First-principles data

PBEsol gives In2Ga4AlP7 in Imm2 (+2% strain applied along the [100] axis) (remark: without LO-TO splitting) a highest Γ-point phonon frequency of 435 1/cm.
PET-OMat-S+D3(BJ) (machine-learned potential) predicts that Ba2PtSe in R-3m (remark: without LO-TO splitting) has a highest Γ-point phonon frequency of 126 1/cm.
r²SCAN+rVV10 predicts that WZrS2Se2 in P3m1 (+1.6% biaxial strain in (0001), no Poisson relaxation) (remark: without LO-TO splitting) has a highest Γ-point phonon frequency of 381 1/cm.
BLYP gives La2PtPdP2 in P-6m2 (remark: without LO-TO splitting) a highest Γ-point phonon frequency of 240 1/cm.
HSE12 gives Pt2RhAl in P4/mmm (remark: without LO-TO splitting) a highest Γ-point phonon frequency of 252 1/cm.
MEAM (force field) predicts that Co3NiFe4 in Im-3m (remark: without LO-TO splitting) has a highest Γ-point phonon frequency of 306 1/cm.
PET-OMAD-S (machine-learned potential) gives CaRuZn in Imma (remark: without LO-TO splitting) a highest Γ-point phonon frequency of 243 1/cm.
PET-OMAD-S (machine-learned potential) gives YLuTaAsO8 in I-4m2 (remark: without LO-TO splitting) a highest Γ-point phonon frequency of 917 1/cm.
PET-OMat-S (machine-learned potential) predicts that Fe2Co3Ni in C2/m (remark: without LO-TO splitting) has a highest Γ-point phonon frequency of 274 1/cm.
r²SCAN+D3(BJ) predicts that BeZn3S4 in P-43m (+1.6% strain applied along the [001] axis) (remark: without LO-TO splitting) has a highest Γ-point phonon frequency of 501 1/cm.
PBEsol gives La2TaNb3Ru4 in C222 (remark: without LO-TO splitting) a highest Γ-point phonon frequency of 258 1/cm.
PBEsol predicts that ZnMoN2 in P63mc (+3% biaxial strain in (10-10), no Poisson relaxation) (remark: without LO-TO splitting) has a highest Γ-point phonon frequency of 757 1/cm.
PBEsol gives BeZn4SeTe4 in Imm2 (-0.75% biaxial strain in the (001) plane) (remark: without LO-TO splitting) a highest Γ-point phonon frequency of 454 1/cm.
rev-vdW-DF2 gives CaC2 in P42/mnm (remark: without LO-TO splitting) a highest Γ-point phonon frequency of 1896 1/cm. In the lab, CaC2 (I4/mmm) shows a highest zone-centre phonon of 1860 cm⁻¹ (powder).
r2SCAN predicts that La3FeBi in R3m (remark: without LO-TO splitting) has a highest Γ-point phonon frequency of 131 1/cm.
PBEsol predicts that HfV2N in P4/nmm (remark: without LO-TO splitting) has a highest Γ-point phonon frequency of 548 1/cm.